First-principles data

| compound | symmetry | system | method | remark | result | experiment |
|---|---|---|---|---|---|---|
| CoNiGeSi | Pmm2 | (010) in-plane biaxial strain of -1.2% | PET-OMat-S (machine-learned potential) | doubtful: it relaxed to a cell whose proportions differ from the given one's by over 8% | cell volume per atom 12.2 Å^3/atom | - |
| germanium diselenide | I-42d | [001] axis strained uniaxially by +1.5% | GGA-PBEsol | - | cell volume per atom 27.0 Å^3/atom | - |
| Pb2SbF | P4/mmm | cell parameters taken from Ba2SbF | GGA-PBEsol | - | near-Fermi-level density of states (DOS, window half-width ≈ 0.2 eV) 0.307 states/eV per atom; average band velocity magnitude at EF 4.304 10⁵ m/s; polycrystalline shear modulus in the Voigt-Reuss-Hill approximation 10.72 GPa; aggregate Young's modulus Y (VRH) 25.84 GPa; C11 28.34 GPa; C12 19.64 GPa | - |
| NaCl-type copper(II) oxide | - | - | GGA-PBE | - | cell volume per atom 9.6 Å^3/atom | CuO (C2/c): volume 10.13 Å³/atom (diffraction) |
| smithsonite (zinc carbonate) | - | (10-10) in-plane biaxial strain of +1.5% | GGA-PBE | - | reciprocal of the direction-averaged inverse hole effective mass 1.674 m0; E(ε) − E(0) 2.232 meV per atom; mean in-plane stress σ∥ (positive = tensile) 2.621 GPa | - |
| LiNbS3 | P4mm | - | HSE | doubtful: the gap is so narrow that the bands may be crossed or inverted | calculated minimum vertical band gap 1.214 eV | - |
| iridium platinum nickel silicide (Ir3PtNiSi5) | P4mm | - | GGA-PBE | - | density ρ 12.15 g/cm3; nearest-neighbor distance averaged over all atoms 2.567 Å; a 2.866 Å; c-axis lattice parameter 16.15 Å; average distance from the Ir site to its first coordination shell 2.669 Å | - |
| tetragonal lithium indium oxide | - | (001) in-plane biaxial strain of -3.6% | HSE06@PBE | - | calculated bandgap 3.20 eV | LiInO2 (I41/amd): optical gap 4.0 eV (from a Tauc plot, at an unstated temperature, by diffuse reflectance, on a powder) |
| GaSbSeTe2 | Imm2 | [001] axis strained uniaxially by +1% | GGA-PBEsol | - | longest center-to-vertex distance in the Ga coordination polyhedron 2.998 Å; average lateral strain -0.317 % | - |
| zinc cadmium sulfide (ZnCd3S4) | P-43m | P-42m ordering | GGA-PBE | - | cell volume per atom 24.5 Å^3/atom | - |
| lithium bromide | Fm-3m | cell parameters taken from LiCl | GLLB-SC | - | calculated minimum vertical band gap 9.350 eV | unstrained LiBr (NaCl structure, Fm-3m): band gap 7.6 eV |
| SnHfS4 | Cmmm | - | GGA-PBE | doubtful: it includes the strain energy of another functional's geometry | formation energy from the elements -0.83 eV per atom | - |
| zirconium ruthenium nitride (ZrRuN2) | P-6m2 | - | GGA-PBE | doubtful | average band velocity magnitude at EF 2.656 10⁵ m/s | - |
| LaAlGe | I41md | - | vdW-DF-cx | - | formation energy from the elements -0.74 eV per atom | - |
| CrB-type yttrium monosilicide | - | (100) in-plane biaxial strain of -1.2% | MACE-MPA-0 (machine-learned potential) | - | cell volume per atom 21.3 Å^3/atom | - |
| Ag3Cu3Bi2 intermetallic | Pmm2 | (001) in-plane biaxial strain of +1.5% | GGA-PBE | - | a 4.529 Å; unit cell dimension b 5.892 Å; c-axis lattice parameter 5.749 Å; density ρ 10.09 g/cm3; nearest-neighbor distance averaged over all atoms 2.746 Å; shortest Ag–X distance (X in the first shell) 2.731 Å | - |
| gallium aluminum nitride (Ga2AlN3) | P3m1 | [11-20] axis strained uniaxially by -1.5% | PW91 | - | cell volume per atom 11.4 Å^3/atom | - |
| NaBe3MnF9 | P-6c2 | - | PBE+U | - | a 6.507 Å; c-axis lattice parameter 9.847 Å | - |
| wurtzite aluminum arsenide | P63mc | cell parameters taken from GaAs | GGA-PBEsol | - | bulk elastic modulus 76 GPa | unstrained AlAs (zincblende, F-43m): bulk modulus 77 GPa |
| LiCNi3 | Pm-3m | - | PET-OMat-S (machine-learned potential) | - | frequency of the lowest Γ-point optical mode (negative values denote imaginary frequencies) 135.3 cm-1 | - |
| Lu2ScIn9 | P-3m1 | - | PET-MAD-S 1.6 (machine-learned potential) | - | formation energy from the elements -0.42 eV per atom | - |
| Ce4AuPdCu2 intermetallic | Pmmm | - | GGA-PBE | - | near-Fermi-level density of states (DOS, window half-width ≈ 0.2 eV) 2.337 states/eV per atom | - |
| zirconium vanadium ruthenium silicide (Zr2VRu3Si3) | Amm2 | - | rSCAN | - | magnetic moment per atom 0.19 μB/atom | - |
| cesium lithium gallium chloride (Cs2LiGaCl6) | R-3m | - | GGA-PBEsol | - | formation energy from the elements -1.73 eV per atom | - |